DFT results

At the PBE+D3(BJ) level, a 2D sheet of ZrTe2 (space group No. 164) (1 layer) shows an E_vac − EF of 4.85 eV.
According to AM05, the (001) surface of rock-salt TiN (space group Fm-3m) (8.4 Å film) has an E_vac − EF of 2.61 eV. In the lab, TiN (Fm-3m) shows a work function of 3.75 eV.
According to PBEsol+D3(BJ), the Cu (110) surface (5.1 Å film) has an E_vac − EF of 4.56 eV. In experiments on it, the work function is 4.48 eV (single crystal, (110) face, photoelectric yield).
According to r²SCAN, neutral V_Ta in a sheet of TaMoSe4 (36-atom cell) has an E_vac − EF of 5.35 eV.
At the revPBE level, the IrCo2Ni (110) surface (space group No. 47) (6.3 Å film) (remark: not the ground state) shows an E_vac − EF of 5.00 eV.
At the GGA-PBE level, the B20 CoGe (001) surface (space group No. 198) (7.0 Å film) shows an E_vac − EF of 4.49 eV.
According to LDA, the Cu3Zn (11-20) surface (space group No. 166) (7.6 Å film) has an E_vac − EF of 4.58 eV.
At the LDA level, the hexagonal FeTe (10-10) surface (10.7 Å film) shows an E_vac − EF of 4.77 eV. As measured, FeTe (P4/nmm) has a work function of 4.43 eV (film, 10 layers, (001) face, UPS).
At the LDA level, a sheet of ZrTiTe3Se shows an E_vac − EF of 5.16 eV.
At the r²SCAN+SOC level, the TaRe (100) surface (space group No. 65) (11.0 Å film) shows an E_vac − EF of 4.02 eV.
At the GGA-PBEsol level, the Cu2Sb-type MnAlGe (001) surface (5.8 Å film) shows an E_vac − EF of 4.68 eV.
According to r²SCAN, a 2D sheet of FeI2 (space group No. 164) (3 layers) (remark: not the ground state) has an E_vac − EF of 4.99 eV.